DFT results

formula, space group, system, method, remark, volume per atom [A^3/atom], observed
A15 Ti3Ir, Pm-3n, -, optB88-vdW, -, 15.7, volume = 15.71 Å³/atom (diffraction)
Ga5P3Sb2, R3m, "(11-20) biaxial strain, ε = +3%", PET-OMat-S (machine-learned potential), -, 25.4, -
ZnAgIn, P4/nmm, -, DFT-PBEsol, -, 18.2, -
HfZrTa2Si2, Fmm2, -, vdW-DF3-opt2, -, 17.1, -
Ba3GeSn2O9, P-3m1, -, HSE03, -, 13.3, -
InAlPAs, R3m, -, DFT-PBEsol, -, 24.1, -
MgZrPd2, P4/mmm, -, SevenNet-l3i5 (machine-learned potential), -, 17.8, -
ZrTaNbRu3, P4mm, -, DFT-r2SCAN, -, 16.3, -
NiAgBi4, P4/mmm, -, r2SCAN+rVV10, -, 26.3, -
SrLaNb2O6, I-42m, -, DFT-r2SCAN, -, 13.2, -
ZrAgGa2, P4/mmm, P = 4.5 GPa, DFT-PBEsol, -, 16.5, -
L10 MnPd, P4/mmm, -1.5% uniaxial strain along [110], DFT-HSE06, -, 15.5, unstrained MnPd (P4/mmm): volume = 14.84 Å³/atom (diffraction)
Sr2GaO3H, I4mm, -, MACE-MPA-0 (machine-learned potential), -, 14.2, -
AlBAs2, P-4m2, under uniaxial strain of +1.6% in the [001] direction, DFT (LDA), -, 17.7, -
Mg2CdZnO4, I-42m, -, PET-OMat-S (machine-learned potential), -, 13.3, -
MnCo2Al4, R-3m, -, r2SCAN+rVV10, not the ground state, 13.2, -
BaIr, R-3m, P = 8 GPa, r2SCAN+D3(BJ), -, 24.8, -
CsLiTe, P-6m2, -, DFT-PBEsol, -, 36.1, -
Al2B4As3P3, Cm, -, DFT-HSE06, -, 15.4, -
Ba3SrSi8, R32, -, PET-OMAD-S (machine-learned potential), -, 24.3, -
Pd2AuCu3, P4/mmm, -, DFT (LDA), -, 13.0, -
Ge4Si3C, Pm, "(100) biaxial strain, ε = -3.6%", DFT-r2SCAN, -, 17.6, -
La4Sc, R-3m, P = 1 GPa, HSE03, -, 34.3, -
Nb2Ti2CN3, Pm, -, r2SCAN+D3(BJ)-ATM, -, 10.4, -